formula & space group & system & method & remark & result & experiment \\
\hline
Zr2TiSn2Se10 & P3m1 & Al substituting for Sn (site 1 of 2), 1 in 6 & r²SCAN+D3(BJ) & - & substitution energy -0.49 eV & - \\
Sc$_{5}$As$_{4}$Se & I4/m & $\mathrm{V_{Sc}}^{×}$ defect (next to 5 As and 1 Se), 30-atom cell, from the pure elements & DFT-r2SCAN & - & E$_{form}$ 4.09 eV & - \\
Sc$_{5}$Ag$_{4}$In (110) surface & P4/mmm & 9.6 Å film & HSEsol & - & average DOS within approximately ±0.2 eV of the Fermi level 0.665 states/eV per atom & - \\
Sc$_{2}$GeBr$_{2}$ & C2/m & - & r²SCAN+D3(BJ) & - & unit cell dimension a 6.673 Å; cell length b 3.853 Å; c lattice constant 9.801 Å; mass density 4.363 g/cm^3; average nearest-neighbor distance ⟨d$_{NN}$⟩ 2.729 Å; mean separation ⟨d⟩ between germanium and its 6 closest neighbors 2.690 Å & - \\
KPrS$_{2}$ & R-3m & - & DFT-HSE06 & - & net spin moment 0.50 Bohr magnetons per atom & - \\
La5PbSiO12 & C2 & - & MACE-MPA-0 (machine-learned potential) & - & Voigt–Reuss–Hill shear modulus 46.19 GPa; polycrystalline Young's modulus (Hill) 123.2 GPa; maximum zone-centre vibrational frequency of the computational cell 590.6 cm^-1; Voigt-Reuss-Hill Poisson ratio ν$_{VRH}$ 0.334; isotropic aggregate V$_{P}$ 5.447 km/s; transverse wave speed c$_{T}$ in a polycrystalline solid 2.721 km/s & - \\
MgCdZn2Te4 & R3m & - & DFT-HSE06 & - & computed band-gap energy 1.81 eV & - \\
CaNi3CuB & P6/mmm, #191 & point defect Ag(Cu), 1 in 6 & DFT-PBEsol & - & substitution energy 0.20 eV & - \\
PtAg5 & - & (10-10) film, about 13 Å thick ({11-20} on the underlying hexagonal axes), with Au for the outermost Ag & DFT-r2SCAN & - & vacuum work function 5.02 eV & - \\
HfTi3As2P2 & P3m1 & (11-20) surface, 8.9 Å film & DFT-PBEsol & - & E$_{surf}$ 1.91 J/m^2 & - \\
Na$_{2}$SnBr$_{4}$ & Cmmm & $\mathrm{In_{Sn}}$ defect, 1 in 4 & DFT-PBEsol & - & total spin magnetic moment of the cell 0.993 μ_B; max. atomic spin moment m$_{s}$ 0.356 μ_B & - \\
CsMnInCl$_{6}$ (11-20) surface & P312 & 13.1 Å film & optB88-vdW & - & E$_{vac}$ − E$_{CBM}$ 4.18 eV & - \\
K2SCl6 & C2/m & - & DFT (LDA) & - & computed maximum gap around the Fermi energy 1.948 eV; computed electronic gap between occupied and empty levels 1.948 eV & - \\
HfTaS3Se & Pm, #6 & nanosheet, 2 layers & rVV10 & - & average DOS within approximately ±0.2 eV of the Fermi level 0.405 states/eV per atom & - \\
tavorite LiPVO$_{4}$F & - & - & DFT-HSE06 & - & unit cell dimension a 5.166 Å; cell length b 5.303 Å; c lattice constant 7.309 Å & a = 5.173, b = 5.308, c = 7.261 Å (triclinic tavorite-type, 300 K, neutron powder diffraction, on the paper's own axes) \\
Ga3Al2B3P8 & P222 & neutral B-on-Al antisite, 32-atom cell, from the pure elements & vdW-DF2 & doubtful: it includes the strain energy of another functional's geometry & E$_{form}$ 0.75 eV & - \\
ZrNiSi (001) surface & I4/mmm & 19.4 Å film & DFT-PBEsol & - & E$_{surf}$ 1.97 J/m^2 & - \\
Ge$_{5}$Si (010) surface & P2$_{1}$/m & 8.0 Å film, hydrogen-capped & DFT (LDA) & doubtful: it includes the strain energy of another functional's geometry & γ (relative to bulk and molecular H$_{2}$) 0.265 J/m^2 & - \\
ordered InSe$_{0.75}$S$_{0.25}$ & - & free-standing 2D crystal & HSE12s & - & E$_{vac}$ − E$_{CBM}$ 4.20 eV & - \\
Li$_{2}$PbGeS$_{3}$Se & Cm & - & DFT-PBEsol & doubtful & hole eff. mass (directional harmonic avg.) 0.698 mₑ & - \\
wolfram & Pm-3n & $\mathrm{Hf_{W}}$ defect (12-fold site), 1 in 32 & DFT-PBEsol & - & average DOS within approximately ±0.4 eV of the Fermi level 0.474 states/eV per atom & - \\
Ag3CuF8 & R-3m & Cd substituting for Cu, 1 in 4 & DFT-PBEsol & doubtful: the moment doesn't fit the electron count, so bands are partly filled on this k-mesh & total spin magnetic moment of the cell 0.552 μ_B; max. atomic spin moment m$_{s}$ 0.618 μ_B & - \\
Ti$_{3}$TaRu$_{3}$Co & P4mm & $\mathrm{V_{Ti}}^{×}$ defect (site 3 of 3), 32-atom cell & DFT-PBEsol & - & average outward displacement of the defect's nearest neighbors 0.007 Å; greatest distance moved by any host atom 0.100 Å & - \\
Mo5RuIrAl & Pmm2, #25 & neutral Ru(Ir), 32-atom cell & DFT-PBEsol & - & average DOS within approximately ±0.4 eV of the Fermi level 0.647 states/eV per atom & - \\
MgMnBi$_{2}$S$_{4}$Br$_{2}$ (010) surface & C2/m & 7.8 Å film & DFT-PBEsol & not the ground state & net spin moment 0.50 Bohr magnetons per atom & - \\
MnScBiFeO$_{6}$ & R3 & - & CHGNet 0.3.0 (machine-learned potential) & - & maximum zone-centre vibrational frequency of the computational cell 489.7 cm^-1 & - \\
Y$_{3}$NbO$_{7}$ & C222$_{1}$ & - & OFR2 & - & hole eff. mass (directional harmonic avg.) 1.894 mₑ & - \\
Cr$_{4}$CP$_{3}$ & C2 & - & DFT-r2SCAN & - & mean separation ⟨d⟩ between phosphorus and its 9 closest neighbors 2.383 Å; mean separation ⟨d⟩ between carbon and its 9 closest neighbors 2.348 Å & - \\
NbV$_{2}$Mo (110) surface & P4/mmm & 6.5 Å film & DFT-HSE06 & - & computed band-gap energy 0.00 eV & - \\
LaIrAl$_{3}$ (100) surface & I4mm & 4.3 Å film & DFT-HSE06 & - & computed band-gap energy 0.00 eV & - \\
Co$_{4}$AgAl$_{5}$ & P4/mmm & - & DFT-r2SCAN & - & formation energy from the elements -0.43 eV/atom & - \\
ordered In$_{0.75}$Ga$_{0.25}$P & Pmm2 & - & DFT-HSE06 & - & computed maximum gap around the Fermi energy 1.561 eV; computed electronic gap between occupied and empty levels 1.561 eV & In0.75Ga0.25P (P63mc): band gap = 1.6 eV (nanostructure, 10 K, photoluminescence assigned to band-to-band emission) \\